{"compound": "Ni₂Ag₃ intermetallic", "space_group": "P-3m1", "method": "DFT-PBE", "total magnetic moment per atom [μB per atom]": 0.05}
{"compound": "magnesium cadmium lead oxide MgCdPb₂O₄", "space_group": "I4mm", "system": "+1.6% biaxial strain in the (001) plane", "method": "r2SCAN+rVV10", "perpendicular strain ε_⊥ along the (001) normal [%]": -1.792}
{"compound": "defect chalcopyrite ZnGa2Se4", "space_group": "I-4", "system": "-2% biaxial strain in the (001) plane", "method": "DFT-PBEsol", "V/N [Å^3/atom]": 23.0}
{"compound": "lanthanum scandium aluminum oxide LaScAl₂O₆", "space_group": "P2₁/c", "method": "DFT-PBEsol", "remark": "without LO-TO splitting", "highest optical phonon frequency at Γ [1/cm]": 865}
{"compound": "copper scandium aluminum oxide Cu₂ScAlO₄", "space_group": "C2/m", "method": "mBJ", "calculated minimum vertical band gap [eV]": 2.217}
{"compound": "SnC2O6", "space_group": "C2", "method": "SevenNet-0 (machine-learned potential)", "V/N [Å^3/atom]": 10.4}
{"compound": "CdMoO₆Te", "space_group": "P-42₁m", "system": "+2.4% biaxial strain in the (001) plane", "expt.": "unstrained CdMoO6Te (tetragonal, P-421m): band gap = 3.59 eV", "method": "rev-vdW-DF2", "calculated minimum vertical band gap [eV]": 3.179}
{"compound": "CdHgSTe", "space_group": "P3m1", "system": "-0.5% uniaxial strain along [0001]", "method": "DFT-PBE", "remark": "without LO-TO splitting", "highest optical phonon frequency at Γ [1/cm]": 243}
{"compound": "copper aluminum oxide CuAlO₂", "space_group": "P3m1", "expt.": "CuAlO2 (R-3m): volume = 10.04 Å³/atom (diffraction)", "method": "DFT-PBE", "V/N [Å^3/atom]": 11.5}
{"compound": "rubidium gallium oxide RbGaO₂", "space_group": "Fd-3m", "system": "-2% biaxial strain in the (001) plane", "method": "DFT-PBEsol", "strain energy E_s [meV/atom]": 1.930}
{"compound": "L10 CuNi", "method": "DFT (LDA)", "V/N [Å^3/atom]": 10.4}
{"compound": "CuAl2-type CrSb₂", "space_group": "I4/mcm", "system": "no spin", "method": "DFT (LDA)", "density of states within about 0.4 eV of the Fermi energy [states/eV per atom]": 1.185}
{"compound": "Al₅C₃N", "space_group": "P6₃/mmc", "method": "DFT-PBEsol", "static dielectric constant": 18.7}
{"compound": "PtCo2NiSi8", "space_group": "P4/mmm", "system": "at 4 GPa", "method": "DFT (LDA)", "density of states within about 0.4 eV of the Fermi energy [states/eV per atom]": 0.224}
{"compound": "C₃PbSi₃Sn", "space_group": "Pmm2", "method": "PET-OMAD-S (machine-learned potential)", "polycrystalline shear modulus in the Voigt-Reuss-Hill approximation [GPa]": 77.97, "Hill-averaged Young's modulus [GPa]": 192.8}
{"compound": "tantalum hafnium selenide TaHfSe₄", "space_group": "P2/m", "method": "DFT-PBEsol", "density of states within about 0.2 eV of the Fermi energy [states/eV per atom]": 0.346}
{"compound": "yttrium scandium indium nitride YScIn₂N₄", "space_group": "P2/m", "method": "DFT (LDA)", "electron effective mass [m₀]": 0.33}
{"compound": "WCrAl₈ intermetallic", "space_group": "C2/m", "method": "PET-OMat-S (machine-learned potential)", "polycrystalline shear modulus in the Voigt-Reuss-Hill approximation [GPa]": 65.14, "Hill-averaged Young's modulus [GPa]": 163.6}
{"compound": "Ga4AlPAs4", "space_group": "R3m", "method": "DFT-PBE", "formation energy per atom [eV atom⁻¹]": -0.40}
{"compound": "copper aluminum titanium oxide CuAlTi₂O₆", "space_group": "R3", "system": "-3% uniaxial strain along [1-100], other dimensions held", "method": "rigid-ion Morse (force field)", "remark": "without LO-TO splitting", "highest optical phonon frequency at Γ [1/cm]": 878}
{"compound": "B₂Ga₃P₅", "space_group": "R3m", "method": "DFT-PBE", "directional harmonic mean hole mass ⟨1/m_h*⟩⁻¹ [m₀]": 0.245}
{"compound": "ScGaN2", "space_group": "R-3m", "method": "DFT-PBEsol", "V/N [Å^3/atom]": 10.3}
{"compound": "AuCoSn₂ intermetallic", "space_group": "P3m1", "system": "+0.5% biaxial strain in the (0001) plane", "method": "DFT-PBEsol", "remark": "doubtful: the average over energy may be far from the value at the Fermi level itself, and can even change the other way", "density of states within about 0.4 eV of the Fermi energy [states/eV per atom]": 0.672}
{"compound": "indium gold oxide InAu₃O₂", "space_group": "Pmma", "method": "DFT-r2SCAN", "V/N [Å^3/atom]": 19.3}